Simulation summary

Calculations on trigonal Hf₂ZrTa₃N₆ (space group P3m1) with DFT (PBEsol) yield an elastic stiffness constant C33 of 584.6 GPa, an elastic stiffness constant C44 of 145.3 GPa and a ν_H of 0.264.

With PET-MAD-S 1.6 (machine-learned potential), we obtain for monoclinic HfZr₄Nb₂N₇ (space group C2/m) a G_VRH of 104.0 GPa and an aggregate Young's modulus Y (VRH) of 270.0 GPa.

Calculations on Ti substituting for Ga in Al3GaN4 (space group Pm-3m) (1 in 4) with DFT (PBEsol) yield a net μ_spin per cell of 0.999 Bohr magnetons and a maximum site-projected spin moment of 0.759 Bohr magnetons.

Calculations on monoclinic Ag₃Cr₃SeS₂Te₃ (space group Cm) with DFT (PBEsol) (remark: doubtful: it includes the strain energy of another functional's geometry) yield a ΔE_mix vs. R3m AgCrSeTe and R3m AgCrSTe of -2.712 meV per atom.

Calculations on Cl substituting for O (next to 1 Ge and 2 Si) in GeSiO4 (space group Cmmm) (1 in 16) with r2SCAN meta-GGA (remark: doubtful: it includes the strain energy of another functional's geometry) yield a substitutional energy of 6.68 eV.

Calculations on B substituting for C (site 2 of 6) in HfSi5C6 (space group Pm) (1 in 12) with DFT (PBEsol) (remark: doubtful: it includes the strain energy of another functional's geometry) yield a substitutional energy of 1.74 eV.

Calculations on a substitutional bromine impurity at the sulfur site in hexagonal NbWS₂Se₂ (space group P6̄m2) (substituted fraction x = 1/8) with rev-vdW-DF2 yield an a of 3.309 Å, a c-axis length of 12.60 Å, a ⟨d⟩ from the doped site to its 3 NNs of 2.641 Å and an atomic volume change ΔΩ/Ω_0 of 0.185 %.

Calculations on tetragonal RuCoGaAl (space group P4mm) with DFT (PBE) yield an elastic stiffness constant C13 of 140.1 GPa, an elastic stiffness constant C33 of 301.1 GPa, an elastic stiffness constant C44 of 114.7 GPa, a ν_H of 0.276, an isotropic aggregate V_P of 6.213 km/s and a shear sound speed (polycrystalline) of 3.456 km/s.

With RPBE, we obtain for the (112̄0) facet of ferroelectric LiNbO₃ (10.3-Å-thick slab) an ionization potential of 6.79 eV.

Calculations on a neutral missing niobium atom in tetragonal NbW₂Mo₂ (space group I4mm) (25-atom supercell) with DFT (PBE) yield a N(E) within ~0.4 eV of E_F of 0.628 states/eV per atom.

With DFT (PBE), we obtain for the (110) facet of orthorhombic ordered TiGe₀.₅Si₁.₅ (space group C222₁) (6.0-Å-thick slab) (remark: doubtful: it includes the strain energy of another functional's geometry) a surface formation energy of 1.64 J/m^2.

With rev-vdW-DF2, we obtain for a neutral missing niobium atom in hexagonal NbMoTe₄ (space group P6̄m2) (24-atom supercell) a N(E) within ~0.4 eV of E_F of 0.376 states/eV per atom.

Calculations on the (100) facet of tetragonal SrCuNiAs₂ (space group I4̄m2) (8.3-Å-thick slab) with DFT-LDA yield an electron work function of 3.99 eV.

Calculations on the (100) facet of orthorhombic SnGeSi (space group Imm2) (H-terminated 6.2 Å slab) with DFT (PBE) yield an electron affinity (EA) of 3.37 eV.

With r2SCAN meta-GGA, we obtain for hcp Al (space group P63/mmc) a N(E) within ~0.4 eV of E_F of 0.376 states/eV per atom.

With r2SCAN+D3(BJ), we obtain for GeAsSe (space group Pnna) (remark: doubtful) an electron effective mass of 0.69 m_e.

With DFT (PBE), we obtain for the (110) facet of cubic K₂TlIn (space group F4̄3m) (8.7-Å-thick slab) a surface formation energy of 0.20 J/m^2.

With r2SCAN+D4, we obtain for tetragonal Th₂Ga (space group I4/mcm) a N(E) within ~0.4 eV of E_F of 0.969 states/eV per atom.

Calculations on S substituting for I in Sr2H3I (space group P-3m1) (1 in 4) with DFT (PBE) (remark: doubtful) yield a substitutional energy of 1.02 eV.

Calculations on TiTe2 (space group R3m) with PBE+SOC yield a calculated E_gap of 0.00 eV. Experimentally, TiTe2 (P-3m1) has a band gap of 0 eV (metallic, no gap).

Calculations on a (110) film of InSb (about 11 Å thick, with As for the outermost Sb) with DFT-LDA yield a calculated smallest valence-to-conduction band gap at the same k-point of 0.438 eV.

With DFT (PBEsol), we obtain for a substitutional boron impurity at the carbon site in trigonal GeSiCSn (space group P3m1) (doped with 25% boron, biaxially strained by -3% in the ordered crystal's own (0001) plane) a N(E) within ~0.4 eV of E_F of 0.104 states/eV per atom.

With DFT-LDA, we obtain for monoclinic ordered Ba₁.₇₅Sr₀.₂₅ZnS₃ (space group Pm) (remark: doubtful: it includes the strain energy of another functional's geometry) a ΔE_mix vs. Pnma Sr₂ZnS₃ and Pnma Ba₂ZnS₃ of -0.410 meV per atom.

With PBE0, we obtain for the (001) facet of monoclinic FeSiO₃ (space group C2/c) (7.5-Å-thick slab) an ionization potential of 6.00 eV.